ZrOS (R-3m), compare: structure by PBEsol -> volume in PBEsol 16.73 Å³ per atom, formation energy in PBEsol -2.522 eV per atom; vs observed: ZrOS (P213): volume 15.40 Å³/atom (diffraction)